Calculated properties

formula  symmetry  functional  volume [Å³ per atom]  experiment
SrAlTaO5  C2/c  HSE06  13.3  -
V3Mo3Si2  R32  r2SCAN  13.6  -
platinum zinc germanide (Pt₅ZnGe)  No. 123  r2SCAN  15.6  -
wurtsalt ZnZrN₂  No. 156  r2SCANh  12.2  -
MgGa₂H₂F₆  No. 12  r2SCAN+rVV10  11.1  -
Zr₆ZnBi₂ intermetallic  No. 189  r2SCAN+rVV10  22.5  -
Cd4In2O7  P63/mmc  r2SCAN  15.2  -
Pd₈InBi₂ intermetallic  No. 71  r2SCAN  17.7  -
UZrIr₆ intermetallic  No. 123  r2SCAN  15.9  -
Mg₂(BO₃)F  No. 62  PBEsol  9.8  volume = 9.69 Å³/atom (diffraction)
BaRh₂Ga₂ intermetallic  No. 70  r2SCAN  21.5  -
strontium carbide (SrC₆)  No. 194  r2SCAN  11.4  -
sodium lutetium copper oxide (NaLuCu₆O₈)  No. 200  r2SCAN+U  10.5  -
Cs2HfS3  Cmcm  HSE06  34.0  -
Pu₂Ga₃Al intermetallic  No. 194  r2SCAN  19.5  -
lanthanum cobalt silicide (LaCoSi₃)  No. 107  r2SCAN  16.7  -
Nb5Ge3  I4/mcm  r2SCAN  16.7  -
rubidium palladium antimonide (RbPd₄Sb₁₂)  No. 204  r2SCAN  25.9  -
Ti₂CdC MAX phase  -  r2SCAN  14.9  -
strontium zinc silicide (SrZnSi)  No. 194  r2SCAN  23.8  -
yttrium palladium antimonide (Y₂PdSb₂)  No. 115  r2SCAN+rVV10  26.1  -
AgSbSe₂  No. 166  r2SCAN+rVV10  23.4  -
palladium gold oxide (PdAuO₂)  No. 12  r2SCAN  13.6  -
titanium niobium carbide (Ti₂Nb₂C₃)  No. 166  r2SCAN  11.8  -
K₂Ni₃Ge₅O₁₄  No. 2  r2SCAN+U  12.8  -
calcium gallium tin arsenide (CaGa₂SnAs₄)  No. 121  r2SCAN+rVV10  26.9  -
Ga2BiSb  I-42d  r2SCAN+rVV10  29.9  -
barium gadolinium zinc germanide (BaGdZn₂Ge₂)  No. 194  r2SCAN  24.0  -
Ca3MgSe4  P4/mmm  r2SCAN+rVV10  24.5  -
strontium tantalum oxide (Sr₅Ta₂O₁₀)  No. 4  r2SCANh  15.4  -
cesium iron oxide (Cs₄FeO₃)  No. 2  r2SCAN+U  26.8  -
YPt₄ intermetallic  No. 74  r2SCAN  17.1  -